{"formula": "BaAuCuGe2", "sg": "I-4m2", "xc": "HSE06", "density of states within about 0.2 eV of the Fermi level [states/eV per atom]": 0.314}
{"formula": "MoAlSb", "sg": "I4mm", "xc": "LDA", "volume [Å³ per atom]": 17}
{"formula": "Cu2HfAs2 (copper hafnium arsenide)", "sg": "P-3m1", "xc": "SG4", "energy of formation [eV per atom]": -0.4}
{"formula": "ZnZrO3", "sg": "R-3", "xc": "vdW-DF-cx", "remark": "doubtful: it includes the strain energy of another functional's geometry", "energy of formation [eV per atom]": -2.9}
{"formula": "Heusler MnIr2Al", "xc": "AM05", "net moment [μB per atom]": 1.0}
{"formula": "InGaPSb", "sg": "R3m", "case": "+3.6% [0001] uniaxial strain", "xc": "HSE06", "computed band gap [eV]": 0.0}
{"formula": "Mg2BeHg3Se3Te3", "sg": "Cm", "xc": "TASK", "mean electron mass [electron masses]": 0.13}
{"formula": "Na2LaSbTe4", "sg": "P2/m", "xc": "r2SCAN+D3(BJ)-ATM", "remark": "doubtful: it includes the strain energy of another functional's geometry", "energy of formation [eV per atom]": -1.1}
{"formula": "ordered KI1.5Cl0.5", "sg": "P-1", "xc": "MS0", "remark": "doubtful: it includes the strain energy of another functional's geometry", "energy of mixing from KCl2 and KI2 in the C2/m structure [meV/atom]": 16.24}
{"formula": "V-Pd compound VPd", "sg": "Pmma", "case": "+0.75% [100] uniaxial strain", "xc": "MEAM (force field)", "energy relative to the unstrained cell [meV/atom]": 0.541, "uniaxial stress, positive in tension [GPa]": 1.611}
{"formula": "BaSrLa4Mg2O10", "sg": "I422", "xc": "WC", "remark": "doubtful: it includes the strain energy of another functional's geometry", "energy of formation [eV per atom]": -3.3}
{"formula": "Mg2HfZrN4 (magnesium hafnium zirconium nitride)", "sg": "P2/m", "xc": "PET-OMat-S (machine-learned potential)", "energy of formation [eV per atom]": -1.5}
{"formula": "W-Ni compound WNi4", "sg": "I4/mmm", "xc": "MACE-MPA-0 (machine-learned potential)", "bulk modulus [GPa]": 210}
{"formula": "Fe-Co-Ni-Pd compound Fe6Co4NiPd", "sg": "C2/m", "xc": "PBEsol", "net moment [μB per atom]": 2.0}
{"formula": "YScIn2N4", "sg": "C2/m", "xc": "PBEsol", "mean electron mass [electron masses]": 0.21}
{"formula": "ErLuV2O8 (erbium lutetium vanadium oxide)", "sg": "I-4", "xc": "r2SCAN", "volume [Å³ per atom]": 11}
{"formula": "W-Au compound WAu3", "sg": "P63/mmc", "xc": "PBEsol", "energy of formation [eV per atom]": 0.5}
{"formula": "ordered Mg0.5Zn0.5O", "sg": "I41/amd", "case": "at 7.5 GPa", "xc": "rigid-ion Morse (force field)", "volume [Å³ per atom]": 9}
{"formula": "Ca4S3Se", "sg": "P4/mmm", "case": "at 0.5 GPa", "xc": "r2SCAN", "lowest optical phonon at the zone centre (negative if imaginary) [cm⁻¹]": 76.94, "mean electronic relative permittivity": 4.729, "long-wavelength refractive index (mean over directions)": 2.175, "birefringence (extraordinary less ordinary index)": -0.003}
{"formula": "MoSi2-type Au2Al", "sg": "I4/mmm", "case": "-1% (001) biaxial strain", "xc": "MACE-MPA-0 (machine-learned potential)", "volume [Å³ per atom]": 17}
{"formula": "Fe-Co-Mn-Ni compound Fe2CoMn2Ni", "sg": "P4mm", "case": "constrained to the Fe2CoPt2Ni lattice", "xc": "r2SCAN+rVV10", "density of states within about 0.2 eV of the Fermi level [states/eV per atom]": 0.623, "spin polarisation near the Fermi level [%]": -52.91, "largest spin moment on one atom [μB]": 3.677}
{"formula": "Co-Ni-Ga compound CoNi2Ga", "sg": "P4/mmm", "xc": "LAK", "remark": "doubtful: it includes the strain energy of another functional's geometry", "energy of formation [eV per atom]": -0.1}
{"formula": "InGa4P2As3", "sg": "R3m", "case": "-1.2% (0001) biaxial strain", "xc": "PBEsol+D3(BJ)", "computed band gap [eV]": 0.5}
{"formula": "MnGa2S4", "sg": "I-4", "xc": "r2SCAN", "largest spin moment on one atom [μB]": 4.355}
{"formula": "Al2NP", "sg": "Pmc21", "xc": "DD-RSH-CAM", "computed band gap [eV]": 1.4}
{"formula": "Zr2Sb (zirconium antimonide)", "sg": "P4/nmm", "xc": "r2SCAN", "volume [Å³ per atom]": 23}
{"formula": "IrZnIn2", "sg": "P63/mmc", "xc": "PET-OMAD-S (machine-learned potential)", "lowest optical phonon at the zone centre (negative if imaginary) [cm⁻¹]": 58.45}
{"formula": "SnTiSi2O7", "sg": "C2", "case": "constrained to the SnZrSi2O7 lattice", "xc": "HSE06", "computed band gap [eV]": 2.7}
{"formula": "Y-Co-Al compound YCoAl2", "sg": "Cmcm", "case": "uniaxial [100] strain of +1.5%, laterally clamped", "xc": "r2SCAN", "density of states within about 0.2 eV of the Fermi level [states/eV per atom]": 0.725, "energy relative to the unstrained cell [meV/atom]": 2.218, "uniaxial stress, positive in tension [GPa]": 2.576}
{"formula": "K2Na2SiO4", "sg": "C2/m", "xc": "SevenNet-l3i5+D3(BJ) (machine-learned potential)", "volume [Å³ per atom]": 13}
{"formula": "TiVP", "sg": "P-62m", "xc": "MACE-MPA-0 (machine-learned potential)", "volume [Å³ per atom]": 13}
{"formula": "MgZn2O3", "sg": "I4/mmm", "xc": "PBEsol", "computed smallest direct gap [eV]": 2.646, "experiment": "MgZn2O3 (alloy, P63mc): band gap 3.99 eV (film, optical transmission)"}